Simulation summary

## ScGa2MoO6 [C2/c, #15]
r2SCAN+U results
largest phonon frequency in the Brillouin zone: 767 cm⁻¹
highest long-wavelength LO phonon frequency ω_LO: 763 cm⁻¹
average phonon frequency: 381 cm⁻¹
Debye temperature θ_D from the average phonon frequency: 732 K
largest phonon band gap: 0 cm⁻¹
zero-point energy: 70.9 meV/atom

## GeSi2Se6 [C2/c, #15]
r2SCAN+rVV10 results
largest phonon frequency in the Brillouin zone: 477 cm⁻¹
highest long-wavelength LO phonon frequency ω_LO: 473 cm⁻¹
average phonon frequency: 195 cm⁻¹
Debye temperature θ_D from the average phonon frequency: 374 K
largest phonon band gap: 44 cm⁻¹
zero-point energy: 36.2 meV/atom

## RbLi(NH2)2 [Pnma, #62]
r2SCAN+rVV10 results
largest phonon frequency in the Brillouin zone: 3450 cm⁻¹
average phonon frequency: 944 cm⁻¹
Debye temperature θ_D from the average phonon frequency: 1811 K
largest phonon band gap: 1726 cm⁻¹
zero-point energy: 175.6 meV/atom
c_V(298 K): 0.952 kJ/(kg K)

## Ti6Al2C [Fm-3m, #225]
DFT-r2SCAN results
largest phonon frequency in the Brillouin zone: 608 cm⁻¹
average phonon frequency: 246 cm⁻¹
Debye temperature θ_D from the average phonon frequency: 472 K
largest phonon band gap: 219 cm⁻¹
zero-point energy: 45.8 meV/atom
c_V(298 K): 0.556 kJ/(kg K)

## TaGe [P213, #198]
DFT-r2SCAN results
largest phonon frequency in the Brillouin zone: 279 cm⁻¹
average phonon frequency: 163 cm⁻¹
Debye temperature θ_D from the average phonon frequency: 312 K
largest phonon band gap: 30 cm⁻¹
zero-point energy: 30.3 meV/atom
c_V(298 K): 0.186 kJ/(kg K)

## InWO2 [C2/m, #12]
r2SCAN+U results
remark: may be too low, without LO-TO splitting
largest phonon frequency in the Brillouin zone: 511 cm⁻¹

## Ta3Ge [I-4, #82]
DFT-r2SCAN results
largest phonon frequency in the Brillouin zone: 279 cm⁻¹
average phonon frequency: 152 cm⁻¹
Debye temperature θ_D from the average phonon frequency: 291 K
largest phonon band gap: 33 cm⁻¹
zero-point energy: 28.2 meV/atom
c_V(298 K): 0.154 kJ/(kg K)

## Pt2Sn3 [P63/mmc]
DFT-r2SCAN results
largest phonon frequency in the Brillouin zone: 187 cm⁻¹
average phonon frequency: 114 cm⁻¹
Debye temperature θ_D from the average phonon frequency: 219 K
largest phonon band gap: 0 cm⁻¹
zero-point energy: 21.2 meV/atom
c_V(298 K): 0.162 kJ/(kg K)

## Li8NbO6 [P-1]
DFT-r2SCAN results
largest phonon frequency in the Brillouin zone: 778 cm⁻¹
highest long-wavelength LO phonon frequency ω_LO: 778 cm⁻¹
average phonon frequency: 411 cm⁻¹
Debye temperature θ_D from the average phonon frequency: 788 K
largest phonon band gap: 15 cm⁻¹
zero-point energy: 76.4 meV/atom

## Ba3Bi2TeO9 [P-3c1, #165]
DFT-r2SCAN results
largest phonon frequency in the Brillouin zone: 667 cm⁻¹
highest long-wavelength LO phonon frequency ω_LO: 667 cm⁻¹

## lithium chromium pyrophosphate [P21, #4]
r2SCAN+U results
largest phonon frequency in the Brillouin zone: 1257 cm⁻¹
highest long-wavelength LO phonon frequency ω_LO: 1246 cm⁻¹
average phonon frequency: 521 cm⁻¹
Debye temperature θ_D from the average phonon frequency: 999 K
largest phonon band gap: 151 cm⁻¹
zero-point energy: 96.9 meV/atom

## Ba4TiP4 [P-43n, #218]
r2SCAN+rVV10 results
largest phonon frequency in the Brillouin zone: 395 cm⁻¹
highest long-wavelength LO phonon frequency ω_LO: 395 cm⁻¹
average phonon frequency: 155 cm⁻¹
Debye temperature θ_D from the average phonon frequency: 298 K
largest phonon band gap: 124 cm⁻¹
zero-point energy: 28.9 meV/atom

## Sr5As3H [P63/mcm, #193]
r2SCAN+rVV10 results
largest phonon frequency in the Brillouin zone: 666 cm⁻¹
highest long-wavelength LO phonon frequency ω_LO: 663 cm⁻¹

## Ba2ZnRhO6 [Fm-3m]
DFT-r2SCAN results
remark: may be too low, without LO-TO splitting
largest phonon frequency in the Brillouin zone: 688 cm⁻¹

## perovskite potassium zinc fluoride [Pm-3m, #221]
DFT-r2SCAN results
largest phonon frequency in the Brillouin zone: 535 cm⁻¹
highest long-wavelength LO phonon frequency ω_LO: 497 cm⁻¹
average phonon frequency: 215 cm⁻¹
Debye temperature θ_D from the average phonon frequency: 412 K
largest phonon band gap: 27 cm⁻¹
zero-point energy: 40.0 meV/atom
experiment: Debye temperature 437.3 K (perovskite, 295 K, from elastic constants, Hill average of measured single-crystal constants, ultrasonic pulse)

## CsAl(NH2)4 [P4/n, #85]
r2SCAN+rVV10 results
largest phonon frequency in the Brillouin zone: 3562 cm⁻¹
average phonon frequency: 1103 cm⁻¹
Debye temperature θ_D from the average phonon frequency: 2116 K
largest phonon band gap: 1844 cm⁻¹
zero-point energy: 205.1 meV/atom
c_V(298 K): 0.798 kJ/(kg K)

## A15 Mo3Ge
DFT-r2SCAN results
largest phonon frequency in the Brillouin zone: 306 cm⁻¹
average phonon frequency: 196 cm⁻¹
Debye temperature θ_D from the average phonon frequency: 376 K
largest phonon band gap: 0 cm⁻¹
zero-point energy: 36.5 meV/atom
c_V(298 K): 0.256 kJ/(kg K)
experiment: Debye temperature 510 K (polycrystal, calorimetric, low-temperature specific heat)

## LaAl4 [I4/mmm, #139]
DFT-r2SCAN results
largest phonon frequency in the Brillouin zone: 386 cm⁻¹
average phonon frequency: 207 cm⁻¹
Debye temperature θ_D from the average phonon frequency: 398 K
largest phonon band gap: 43 cm⁻¹
zero-point energy: 38.6 meV/atom
c_V(298 K): 0.458 kJ/(kg K)

## Ca5Ge3H [I4/mcm, #140]
DFT-r2SCAN results
largest phonon frequency in the Brillouin zone: 894 cm⁻¹
average phonon frequency: 222 cm⁻¹
Debye temperature θ_D from the average phonon frequency: 426 K
largest phonon band gap: 578 cm⁻¹
zero-point energy: 41.3 meV/atom
c_V(298 K): 0.473 kJ/(kg K)

## PtSe2F [P-1, #2]
r2SCAN+rVV10 results
largest phonon frequency in the Brillouin zone: 504 cm⁻¹
highest long-wavelength LO phonon frequency ω_LO: 504 cm⁻¹
average phonon frequency: 183 cm⁻¹
Debye temperature θ_D from the average phonon frequency: 351 K
largest phonon band gap: 204 cm⁻¹
zero-point energy: 34.0 meV/atom

## Na4Al3Si3O12I [P-43n]
DFT-r2SCAN results
largest phonon frequency in the Brillouin zone: 1096 cm⁻¹
average phonon frequency: 442 cm⁻¹
Debye temperature θ_D from the average phonon frequency: 847 K
largest phonon band gap: 202 cm⁻¹
zero-point energy: 82.2 meV/atom
c_V(298 K): 0.687 kJ/(kg K)

## ZnGaVO4 [C2/m, #12]
r2SCAN+U results
largest phonon frequency in the Brillouin zone: 695 cm⁻¹
average phonon frequency: 368 cm⁻¹
Debye temperature θ_D from the average phonon frequency: 707 K
largest phonon band gap: 0 cm⁻¹
zero-point energy: 68.5 meV/atom
c_V(298 K): 0.528 kJ/(kg K)

## nickel niobate [P321, #150]
r2SCAN+U results
largest phonon frequency in the Brillouin zone: 867 cm⁻¹
average phonon frequency: 375 cm⁻¹
Debye temperature θ_D from the average phonon frequency: 720 K
largest phonon band gap: 55 cm⁻¹
zero-point energy: 69.8 meV/atom
c_V(298 K): 0.496 kJ/(kg K)

## Ca2MgFeO6 [C2/m, #12]
r2SCAN+U results
remark: has imaginary modes; may be too low, without LO-TO splitting
largest phonon frequency in the Brillouin zone: 734 cm⁻¹